DFT results

K4PdTeSe4 (space group Pmmm)
functional: r2SCAN+rVV10
net magnetization: 0.00 μB/atom

MgSiAs2 (space group P-42c)
functional: DFT-r2SCAN
theoretical band gap: 0.72 eV
measured: MgSiAs2 (I-42d): band gap 1.83 eV

tetragonal GdZrAs (space group I4/mmm, tetragonal)
functional: DFT-r2SCAN
net magnetization: 0.00 μB/atom

orthorhombic LiBF4 (space group Cmcm, orthorhombic)
functional: PBE0
atomic volume: 11.2 Å³ per atom
measured: LiBF4 (P3121): volume 12.67 Å³/atom (200 K, diffraction)

trigonal KNaZn2P2 (space group P-3m1, trigonal)
functional: DFT-HSE06
ΔH_f: -0.51 eV atom⁻¹

tetragonal RbAuI2 (space group I-42m, tetragonal)
functional: r2SCAN+rVV10
B_0: 13 GPa

monoclinic RuO2 (space group P21/m, monoclinic), no spin
functional: r2SCAN+rVV10
mass per unit volume: 6.66 g/cc
E_coh per atom: 5.14 eV atom⁻¹
density of states at the Fermi level: 0.012 per eV per atom
measured: RuO2 (P42/mnm): cohesive energy 5.02 eV per atom (heats of formation); RuO2 (tetragonal, P42/mnm): density 6970 kg/m³ (298 K)

orthorhombic MnFe2B (space group Pnma, orthorhombic)
functional: DFT-PBE
net magnetization: 0.97 μB/atom

ZnIn2Te4 (space group R3m)
functional: r2SCAN+rVV10
ΔH_f: -0.40 eV atom⁻¹

hexagonal B4Se3S3 (space group P63/m, hexagonal)
functional: r2SCAN+rVV10
net magnetization: 0.00 μB/atom

rock-salt YN (space group Fm-3m)
functional: DFT-HSE06
ΔH_f: -1.81 eV atom⁻¹
measured: formation enthalpy -71.5 kcal/mol (fcc, 298 K)

Cs2CoO3 (space group C2/m)
functional: r2SCAN+U
atomic volume: 22.0 Å³ per atom

AlN (space group F-43m)
functional: DFT-r2SCAN
net magnetization: 0.00 μB/atom

tetragonal BaNiSn3 (space group I4mm, tetragonal)
functional: DFT-PBE
ΔH_f: -0.48 eV atom⁻¹

tetragonal Pd3Zn2Al (space group P4/mmm, tetragonal)
functional: DFT-r2SCAN
B_0: 162 GPa

Sr3PCl3 (space group Pm-3m)
functional: DFT-r2SCAN
net magnetization: 0.00 μB/atom